r2SCAN+rVV10 run on tetragonal CsAlBr4 [I4_1/a, #88] finished: formation energy per atom = -1.60 eV per atom
HSE06 hybrid DFT run on monoclinic ordered HfI1.5Br0.5 [P2_1/m, #11] finished: calculated VBM–CBM gap = 0.89 eV
r2SCAN meta-GGA run on tetragonal AgSnF6 [I4/mmm, #139] finished: formation energy per atom = -2.14 eV per atom
r2SCAN meta-GGA run on U2Ni12P7 [P-6] finished: average volume per atom = 12.3 Å3/atom
r2SCAN meta-GGA run on monoclinic InAlTe3 [Cm, #8] finished: calculated Eg (direct) = 1.02 eV
r2SCAN meta-GGA run on TiFe [P63/mmc] finished: average volume per atom = 14.0 Å3/atom [experimental value: TiFe (Pm-3m): volume 13.18 Å³/atom (diffraction)]
r2SCAN meta-GGA run on tetragonal Zr4CoBe [I422, #97] finished: average volume per atom = 18.0 Å3/atom
r2SCAN+rVV10 run on monoclinic Na2CrBr4 [C2/m, #12] finished: formation energy per atom = -1.43 eV per atom